First-principles data

Formula & Symmetry & System & Method & Remark & Result & lab value \\
\hline
RuRh$_2$In$_3$ intermetallic & P4/mmm, #123 & - & PET-MAD-S 1.6 (machine-learned potential) & - & atomic volume 16 A^3/atom & - \\
Pt$_3$Ti$_3$Ge$_2$Si & Imm2, #44 & (001)-plane biaxial strain: -1.6% & r2SCAN meta-GGA & - & longest Pt bond length in the first coordination shell 2.600 Å; strain along the (001) plane normal 1.984 % & - \\
Hf$_4$Mo intermetallic & R$\bar{3}$m, #166 & - & HSE06 hybrid DFT & - & ΔH$_f$ 0.1 eV per atom & - \\
NbLi$_3$S$_3$Se & R3m, #160 & - & HSE06 hybrid DFT & doubtful & hole effective mass (harmonic mean over directions) 2.028 mₑ & - \\
Zr$_2$Ir$_3$CuSi$_4$ (zirconium iridium copper silicide) & P$\bar{4}$m2, #115 & (001)-plane biaxial strain: +2% & r2SCAN meta-GGA & doubtful & energy relative to the unstrained structure 3.968 meV atom⁻¹ & - \\
ordered Al$_{0.5}$Ga$_{0.5}$NbO$_4$ & Cm, #8 & - & HSE06 hybrid DFT & - & calculated bandgap 5.0 eV & - \\
C3H12AlN & R3m & at 3 GPa & rVV10 & - & atomic volume 8 A^3/atom & - \\
ordered Ga$_{0.5}$Al$_{0.5}$As$_{0.25}$Sb$_{0.75}$ & C2, #5 & - & MACE-MPA-0 (machine-learned potential) & - & ΔH$_f$ -0.2 eV per atom & - \\
MgTiH$_6$ (magnesium titanium hydride) & R$\bar{3}$, #148 & - & DFT-LDA & doubtful: it includes the strain energy of another functional's geometry & ΔH$_f$ 0.0 eV per atom & - \\
NiPd$_2$Fe intermetallic & P4/mmm, #123 & (001)-plane biaxial strain: +2% & DFT-LDA & - & μ$_{orb}$ of the most magnetic element 0.099 μ_B & - \\
Ru3Co2Ga5 & R-3m & - & MACE-MPA-0 (machine-learned potential) & without LO-TO splitting & highest Γ-point phonon frequency 223 cm-1 & - \\
ordered Mg$_{0.2}$Cd$_{0.4}$Zn$_{0.4}$O & P1, #1 & - & revTPSS & - & calculated E$_g$^dir 0.438 eV & - \\
Au$_6$AgAl$_2$ intermetallic & Fmmm, #69 & - & DFT (PBEsol) & - & calculated density 15.04 g/cc; mean NN distance 2.678 Å; cell length a 4.455 Å; unit-cell edge length b 9.965 Å; c 13.37 Å; mean first-shell distance at the Au site 2.937 Å & - \\
FeCoSi (iron cobalt silicide) & Pnma, #62 & - & DFT-LDA & - & net magnetization 0.2 μ_B/atom & - \\
infinite-layer CuSrO$_2$ & P4/mmm, #123 & (100)-plane biaxial strain: -3.6% & DFT (PBEsol) & - & atomic volume 12 A^3/atom & - \\
D022 Al$_3$Nb & I4/mmm, #139 & (110)-plane biaxial strain: -2% & HSE06 hybrid DFT & - & atomic volume 15 A^3/atom & - \\
RuRhP & F-43m & - & DFT (PBEsol) & - & C$_{44}$ 42.48 GPa; Voigt-Reuss-Hill Poisson ratio ν$_{VRH}$ 0.363; speed of sound (longitudinal, polycrystalline) 6.208 km/s; isotropic aggregate V$_S$ 2.879 km/s; Debye characteristic temperature from elastic data 401.9 K & - \\
ordered Zr$_{0.5}$Ti$_{0.5}$PdSi$_2$ & Pm, #6 & (001)-plane biaxial strain: +0.75% & PET-OMat-S (machine-learned potential) & - & energy relative to the unstrained structure 0.990 meV atom⁻¹; average in-plane stress (tensile positive) 1.306 GPa & - \\
InAlS2 & Pnma & - & HSE06 hybrid DFT & doubtful: it includes the strain energy of another functional's geometry & ΔH$_f$ -0.8 eV per atom & - \\
Na2HCl & P4/mmm & - & PET-MAD-S 1.6+D3(BJ) (machine-learned potential) & - & ΔH$_f$ -1.2 eV per atom & - \\
WIr$_2$ intermetallic & C2/m, #12 & - & vdW-DF-C09 & - & near-Fermi-level density of states (DOS, window half-width ≈ 0.2 eV) 0.788 states/eV per atom & - \\
ScPb$_2$TaO$_6$ (scandium lead tantalum oxide) & P4/mmm, #123 & - & DFT-LDA & doubtful: it includes the strain energy of another functional's geometry & ΔH$_f$ -2.6 eV per atom & - \\
Hf$_3$Ti$_2$In$_3$ intermetallic & Immm, #71 & - & r2SCAN meta-GGA & - & Debye characteristic temperature from elastic data 277.7 K & - \\
Sn$_2$Cd$_3$Te$_5$ (tin cadmium telluride) & R$\bar{3}$m, #166 & keeping the Sn$_2$Ge$_3$Te$_5$ lattice & r2SCAN meta-GGA & - & near-Fermi-level density of states (DOS, window half-width ≈ 0.2 eV) 0.187 states/eV per atom & - \\
CuGeO$_3$ & P2$_1$/c, #14 & - & r2SCAN meta-GGA & - & near-Fermi-level density of states (DOS, window half-width ≈ 0.4 eV) 0.449 states/eV per atom & - \\
Mg$_3$BN$_3$ & P4/mmm, #123 & (100)-plane biaxial strain: +1.5%, cell clamped out of plane & SOGGA11 & - & energy relative to the unstrained structure 4.384 meV atom⁻¹; average in-plane stress (tensile positive) 4.465 GPa & - \\
PtNiF$_2$ (platinum nickel fluoride) & R$\bar{3}$m, #166 & (0001)-plane biaxial strain: +3.6% & mBEEF & - & near-Fermi-level density of states (DOS, window half-width ≈ 0.2 eV) 0.714 states/eV per atom; mean carrier speed at the Fermi energy 2.662 10⁵ m/s; spin polarisation near the Fermi level 2.57 %; highest spin magnetic moment among all atomic sites 1.723 μ_B & - \\
VWTa2C4 & R-3m & - & DFT (PBEsol) & - & near-Fermi-level density of states (DOS, window half-width ≈ 0.2 eV) 0.359 states/eV per atom & - \\
Ca$_2$BiTaO$_6$ (calcium bismuth tantalum oxide) & Fm$\bar{3}$m, #225 & - & MGGAC & - & average electron effective mass 0.65 mₑ & - \\
BaCa$_2$Hg$_4$ intermetallic & Immm, #71 & - & SevenNet-l3i5 (machine-learned potential) & - & atomic volume 32 A^3/atom & - \\
CdO & Fm-3m & +2% biaxial strain in the (110) plane & r2SCAN-L & - & atomic volume 14 A^3/atom & unstrained CdO (Fm-3m): volume = 12.95 Å³/atom (diffraction) \\
Na$_4$AuH$_3$ (sodium gold hydride) & Fmmm, #69 & - & HSE06 hybrid DFT & - & calculated bandgap 1.8 eV & - \\